Simulation summary

* trigonal MnFeNi (space group P3m1, No. 156): DFT-PBE density of states within about 0.2 eV of the Fermi energy 1.268 states/eV per atom, mean Fermi velocity ⟨v<sub>F</sub>⟩ 2.817 10⁵ m/s
* tetragonal LaPd<sub>2</sub>Ge<sub>2</sub> (space group I4/mmm, No. 139): DFT-PBE (remark: doubtful: it includes the strain energy of another functional's geometry) E<sub>f</sub> -0.8 eV atom⁻¹
* trigonal TiSiC<sub>2</sub> (space group P3m1, No. 156): RPBE (remark: doubtful: it includes the strain energy of another functional's geometry) E<sub>f</sub> -0.1 eV atom⁻¹
* tetragonal CaPd<sub>2</sub>Ge<sub>2</sub> (space group I4/mmm, No. 139), biaxially strained by -1.5% in the ordered crystal's own (001) plane: DFT-r2SCAN density of states within about 0.4 eV of the Fermi energy 0.492 states/eV per atom
* monoclinic Sn<sub>2</sub>SiGe<sub>3</sub> (space group Cm, No. 8): PET-OMAD-S (machine-learned potential) E<sub>f</sub> 0.1 eV atom⁻¹
* monoclinic B<sub>2</sub>NAs (space group C2/m, No. 12), (010) surface, 6.6 Å slab: DFT-PBE ionization energy 5.0 eV
* InGa2PAs2 (space group P3m1), Mg substituting for Ga (next to 1 As and 3 P), 1 in 8: BLYP (remark: doubtful: it includes the strain energy of another functional's geometry) ΔE<sub>sub</sub> -0.4 eV
* rhombohedral Al<sub>4</sub>Zr<sub>2</sub>C<sub>5</sub> (space group R-3m, No. 166): DFT-PBEsol density of states within about 0.4 eV of the Fermi energy 0.164 states/eV per atom
* WMo (space group Pmmm), (001) surface, 15.6 Å film: DFT-PBE density of states within about 0.2 eV of the Fermi energy 0.649 states/eV per atom
* rhombohedral LaYO<sub>3</sub> (space group R32, No. 155): WC theoretical minimum direct energy gap 4.128 eV
* hexagonal CdTe, (10-10) surface, 16.2 Å slab: DFT (LDA) ionization energy 5.5 eV; vs observed: CdTe (F-43m): ionisation energy = 5.72 eV
* hcp Mg, (0001) surface, 10.3 Å slab: PBE+D3(BJ) (remark: doubtful) density of states within about 0.2 eV of the Fermi energy 0.482 states/eV per atom
* monoclinic CoPdGe<sub>2</sub> (space group P2<sub>1</sub>, No. 4), (100) surface, 9.5 Å slab: DFT-PBE density of states within about 0.2 eV of the Fermi energy 0.728 states/eV per atom
* monoclinic AsNbS<sub>4</sub> (space group Cm, No. 8): PBE+D3(BJ) atomic volume 20 A^3/atom
* BaSrHf2O6 (space group I-42m): LAK (remark: doubtful: it includes the strain energy of another functional's geometry) E<sub>f</sub> -3.7 eV atom⁻¹
* monoclinic InAlO<sub>3</sub> (space group Cm, No. 8): vdW-DF-C09 theoretical E<sub>gap</sub> 1.7 eV
* Nb2W2AsP3 (space group Fmm2), Va_{W}⁰, 24-atom cell: DFT-PBE density of states within about 0.4 eV of the Fermi energy 0.331 states/eV per atom
* Na3Cl2I (space group P-3m1), S substituting for I, under +2.4% of biaxial strain in the (0001) plane (on the ordered crystal's own axes), 1 in 4: DFT-PBE highest spin magnetic moment among all atomic sites 0.439 μB
* Al5InTe3Se3, sheet: LAK (remark: doubtful) ionization energy 5.9 eV
* orthorhombic ordered Mg<sub>0.2</sub>Cd<sub>0.2</sub>Zn<sub>0.6</sub>Se (space group Imm2, No. 44), (100) surface, 8.2 Å slab: DFT-r2SCAN E<sub>vac</sub> − E<sub>CBM</sub> 3.7 eV
* quartz-type GeO<sub>2</sub>, neutral vacant germanium site, 27-atom simulation cell: DFT-PBEsol (remark: doubtful) highest spin magnetic moment among all atomic sites 0.618 μB
* rhombohedral ordered Mg<sub>0.5</sub>Zn<sub>0.5</sub>SiO<sub>3</sub> (space group R3, No. 146), substitutional indium on the silicon site (site 1 of 2), 1/8 substitution: DFT (LDA) (remark: doubtful) ΔE<sub>sub</sub> 6.7 eV
* V2W2S7Se (space group Pm): PBE+D3(BJ) (remark: doubtful) density of states within about 0.4 eV of the Fermi energy 0.467 states/eV per atom
* orthorhombic GeSe, 2D sheet, 1-layer: HSE06@PBE theoretical E<sub>gap</sub> 1.6 eV; vs observed: GeSe (Pnma): band gap = 1.26 eV (nanostructure, 4 layers, diffuse reflectance)
* Nb2O5, neutral Nb vacancy (5-fold site) in a sheet, 28-atom cell: DFT-PBE (remark: doubtful) WF 9.1 eV
* Ga4TeSe3 (space group P3m1), neutral Ga interstitial, 32-atom cell, from the pure elements: DFT-PBEsol (remark: doubtful: it includes the strain energy of another functional's geometry) energy of formation 1.3 eV
* trigonal ordered In<sub>0.5</sub>Al<sub>0.5</sub>P (space group P3m1, No. 156): DFT-PBEsol atomic volume 23 A^3/atom
* Ta (space group Im-3m), (111) surface, 13.3 Å film: PET-OMat-S (machine-learned potential) surface energy per unit area 2.5 J/m^2; vs observed: Ta (Im-3m): mean surface energy = 2.5 J/m² (solid at melting point)
* beta-Sn (space group I4<sub>1</sub>/amd, No. 141): DFT (LDA) density of states within about 0.2 eV of the Fermi energy 0.472 states/eV per atom, mean Fermi velocity ⟨v<sub>F</sub>⟩ 12.81 10⁵ m/s
* monoclinic ordered In<sub>0.5</sub>Ga<sub>0.25</sub>Al<sub>0.25</sub>Sb (space group Cm, No. 8), (010) surface, 6.8 Å slab: DFT-r2SCAN average nearest-neighbor distance 2.707 Å, film thickness (nucleus to nucleus) 5.122 Å, shortest interatomic distance 2.634 Å
* triclinic ZrVTe<sub>3</sub>S<sub>5</sub> (space group P1, No. 1): DFT-PBE (remark: doubtful: this method may have relaxed the cell to another structure than the given one) atomic volume 26 A^3/atom
* chalcopyrite AgInTe<sub>2</sub>, (110) surface, 4.5 Å slab: DFT (LDA) theoretical E<sub>gap</sub> 1.5 eV; vs observed: bulk AgInTe2 (I-42d): band gap = 0.96 eV